## Sn₄HgSeTe₄ (I4mm)
hybrid DFT (HSE06) results
density of states within about 0.2 eV of the Fermi level: 0.212 states/eV per atom

## anti-CdI2-type tantalum hemicarbide
PET-OMat-S (machine-learned potential) results
volume: 13.9 Å³/atom
measured: volume = 13.77 Å³/atom (293 K, diffraction)

## Pd3Ni5 (Cmmm)
EAM (force field) results
bulk modulus: 147 GPa

## Ti₆Ge₂Si (P6̄2m)
hybrid DFT (HSE06) results
volume: 15.9 Å³/atom

## AgInPb₅ (P4/mmm)
DFT (LDA) results
calculated band gap: 0.00 eV

## FePt2Ni (P4/mmm)
PBEsol+SOC results
density of states within about 0.2 eV of the Fermi level: 1.201 states/eV per atom
largest spin moment on one atom: 2.803 μB
largest orbital moment on one atom, in size: 0.064 μB

## CaCu₂S₂ (P3̄m1)
v2-sregTM results
hole mass (harmonic mean over directions): 0.480 m_e

## C₁₁H₈BrN₃O (P1̄), at 3 GPa
RS-DDH results
calculated band gap: 3.93 eV

## Ba₄Pd₄Li₃CdZn₄ (R3m)
BEEF-vdW results
volume: 26.2 Å³/atom

## PtCuGaZn (F4̄3m)
hybrid DFT (HSE06) results
elastic constant C44: 75.84 GPa
Poisson's ratio (Hill average): 0.413

## Ga₃Al₅PAs₇ (Pm), +1.6% uniaxial strain along [001]
DFT (r2SCAN) results
hole mass (harmonic mean over directions): 0.227 m_e
energy relative to the unstrained cell: 2.431 meV/atom
uniaxial stress, positive in tension: 2.195 GPa

## lutetium monoselenide (LuSe) (P6₃/mmc), on the lattice of LuTe
DFT (r2SCAN) results
mean distance to the nearest neighbour: 2.974 Å
mean distance from the Se site to its 6 nearest neighbours: 3.019 Å

## HfMn₂Cu₃ (P4/mmm)
DFT-PBEsol results
net moment: 0.00 μB/atom

## Hg₃Be₅S₇Se (P3m1), +0.8% biaxial strain in the (10-10) plane
DFT-PBEsol results
calculated band gap: 0.26 eV

## In₂AlAsN₄ (Pm)
DFT (r2SCAN) results
calculated smallest direct gap: 0.758 eV

## Cs₄CrTe₄ (I4̄2m)
MACE-MPA-0+D3(BJ) (machine-learned potential) results
energy of formation: -0.73 eV/atom